Computed values

La3Bi2Se (P-3m1), (10-10) surface, 3.9 Å film / hybrid DFT (HSE06) (remark: doubtful) / work function φ 2.84 eV
YScIrZn, film, in (110) orientation,, thickness t ≈ 10 Å / hybrid DFT (HSE06) / work function φ 3.33 eV
Pd₃AgCu₂ (101̄0) surface (P3̄m1), film thickness 4.7 Å / DFT (LDA) / work function φ 5.17 eV
TiVN (P4/nmm), (100) surface, 7.5 Å film / rVV10 / work function φ 3.79 eV
Hf₄SnC₂Se (112̄0) surface (P6̄m2), film thickness 8.4 Å / DFT (PBEsol) / work function φ 3.72 eV
Pb2CdS3 (Immm), (001) surface, 6.1 Å film / DFT (LDA) / work function φ 4.44 eV
In2AlPAs2 (P-3m1), (10-10) surface, 10.0 Å film / hybrid DFT (HSE06) / work function φ 4.35 eV
body-centered cubic vanadium metal (111) surface, film thickness 12.0 Å / hybrid DFT (HSE06) / work function φ 3.93 eV [experimental value: V (Im-3m): work function 4.3 eV]
MoNi₂Si₃ (112̄0) surface (R3m), film thickness 3.7 Å / DFT (r2SCAN) / work function φ 4.66 eV
TiMo₈ (100) surface (C2/m), film thickness 12.0 Å / DFT (r2SCAN) / work function φ 3.94 eV
VMo₂CrN₄ (112̄0) surface (P3m1), film thickness 5.5 Å / DFT (r2SCAN) / work function φ 4.08 eV
Ti₂Rh (001) surface (I4/mmm), film thickness 19.4 Å / optB86b-vdW / work function φ 4.25 eV
V₃Ru₄Ni (100) surface (I4/mmm), film thickness 6.3 Å / DFT (r2SCAN) / work function φ 4.89 eV
Ru₅Pt (112̄0) surface (P6̄m2), film thickness 8.1 Å / hybrid DFT (HSE06) / work function φ 4.59 eV
ordered ScTa₀.₅Nb₀.₅Ge (001) surface (P4̄m2), film thickness 22.1 Å / DFT (r2SCAN) / work function φ 2.58 eV
ZrTi₄Mn (010) surface (C2/m), film thickness 8.9 Å / DFT (PBEsol) / work function φ 4.15 eV